DFT results

Compound & Symmetry & Case & Method & Remark & Result & experiment \\
\hline
thallium lead selenide (Tl$_{2}$Pb$_{2}$Se$_{3}$) & #2 & Bi substituting for Pb, 1 in 8 & r²SCAN & - & theoretical largest spacing between adjacent energy levels near the Fermi level 0.306 eV; theoretical highest occupied to lowest unoccupied eigenvalue gap 0.000 eV & - \\
FeNi5P & P4/mmm & - & r²SCAN & - & total magnetic moment per atom 0.7 μ_B/atom & - \\
aluminum indium oxide (Al$_{3}$InO$_{6}$) & #8 & - & MACE-MPA-0 (machine-learned potential) & - & transverse acoustic velocity v$_{T}$ in polycrystalline form 4.105 km s⁻¹; Debye temperature Θ$_{D}$ from the average sound velocity 615.9 K & - \\
Pb$_{2}$Sn$_{4}$SSe$_{5}$ & #1 & I substituting for Se (site 3 of 5), 1 in 10 & HSE & - & theoretical largest spacing between adjacent energy levels near the Fermi level 0.709 eV; theoretical highest occupied to lowest unoccupied eigenvalue gap 0.000 eV & - \\
Zr-Au-Zn compound ZrAuZn$_{4}$ & #191 & Nb substituting for Zr, 1 in 6 & r²SCAN & - & electronic DOS in a window of about ±0.4 eV centered on the Fermi energy 0.380 states/eV per atom & - \\
Zr3MoRh2 & P4/mmm & neutral Mo vacancy, 24-atom cell, from the pure elements & SCAN & doubtful: it includes the strain energy of another functional's geometry & defect formation enthalpy ΔH$_{f}$ 1.4 eV & - \\
zirconium titanium telluride (Zr$_{3}$TiTe$_{12}$) & #8 & - & rVV10 & - & electronic DOS in a window of about ±0.4 eV centered on the Fermi energy 0.365 states/eV per atom; excess enthalpy over a mechanical mixture of P21/m ZrTe$_{3}$ and P21/m TiTe$_{3}$ 5.165 meV per atom & - \\
tungsten molybdenum carbide (WMo$_{2}$C$_{3}$) & #189 & Ge substituting for C, 1 in 18 & GGA-PBEsol & - & electronic DOS in a window of about ±0.4 eV centered on the Fermi energy 0.239 states/eV per atom & - \\
CoAg & R-3m & Ru substituting for Co, 1 in 16 & GGA-PBEsol & - & lattice parameter along the a axis 2.673 Å; unit cell dimension c 13.41 Å; mean dopant-site bond length (CN = 12) 2.722 Å; relative variation of the volume per atom 0.784 % & - \\
K-Cd-Bi compound K$_{4}$CdBi$_{2}$ & #166 & (11-20) face, 15.2 Å film & DFT-LDA & - & VBM depth below vacuum 3.3 eV & - \\
Ti$_{3}$C$_{2}$Si & #194 & Ga substituting for Si, 1 in 8 & r²SCAN & - & lattice parameter along the a axis 3.070 Å; unit cell dimension c 17.73 Å; mean dopant-site bond length (CN = 6) 2.738 Å; relative variation of the volume per atom 0.479 % & - \\
potassium sodium thallium oxide (KNaTl$_{2}$O$_{2}$) & #8 & Pb substituting for Tl (site 1 of 2), 1 in 12 & r²SCAN & - & substitution energy 0.4 eV & - \\
V2AuS4 & Imm2 & (110) surface, 9.2 Å film & r²SCAN & - & E$_{surf}$ 1.0 J m⁻² & - \\
W-Rh-Zn compound W$_{4}$Rh$_{5}$Zn & #123 & Ag substituting for Rh (site 2 of 3), 20% Ag & SCAN & - & electronic DOS in a window of about ±0.4 eV centered on the Fermi energy 0.542 states/eV per atom & - \\
Y2RuNi & Fm-3m & (110) surface, 4.7 Å film & HSEsol & - & E$_{vac}$ − E$_{F}$ 3.1 eV & - \\
Sn3TeSe3 & P21/m & (100) surface, 8.8 Å film & HSE & - & theoretical band gap 0.0 eV & - \\
LiMgN & F-43m & (110) surface, 3.5 Å film & TASK & - & electron affinity 0.7 eV & - \\
NbV5 & P-3m1 & (10-10) surface, 11.1 Å film & GGA-PBEsol & - & electronic DOS in a window of about ±0.2 eV centered on the Fermi energy 1.583 states/eV per atom & - \\
cobalt palladium silicide (Co$_{2}$PdSi$_{2}$) & #127 & (100) face, 6.6 Å film & r²SCAN & - & average nearest-neighbor distance 2.362 Å; slab thickness between the outermost nuclei 5.220 Å; shortest interatomic distance 2.326 Å & - \\
magnesium yttrium copper phosphide (MgYCuP$_{2}$) & #156 & (11-20) face, 12.0 Å film & GGA-PBEsol & - & electron affinity 3.3 eV & - \\
GeSi$_{11}$C$_{2}$ & #8 & neutral Si-on-C antisite (site 2 of 2), 28-atom cell, from the pure elements & DFT-LDA & doubtful: it includes the strain energy of another functional's geometry & defect formation enthalpy ΔH$_{f}$ -1.5 eV & - \\
Mn-Co-Pt-Ni compound Mn$_{2}$CoPt$_{2}$Ni$_{11}$ & #47 & neutral Mn vacancy (next to 12 Ni), 32-atom cell & GGA-PBEsol & - & electronic DOS in a window of about ±0.4 eV centered on the Fermi energy 1.429 states/eV per atom; spin polarization near the Fermi level -33.26 %; cell spin magnetic moment 27.54 μ_B; maximum local spin moment 3.256 μ_B & - \\
Cu2GeSTe2 & Imm2 & (100) surface, 4.2 Å film & HSE & - & theoretical minimum direct energy gap 1.636 eV & - \\
Ba2WO5 & Pnma & Mo substituting for W, 1 in 4 & HSE & - & theoretical largest spacing between adjacent energy levels near the Fermi level 3.780 eV; theoretical highest occupied to lowest unoccupied eigenvalue gap 3.780 eV & undoped Ba2WO5 (Pnma): band gap = 3.9 eV (powder, UV-vis diffuse reflectance) \\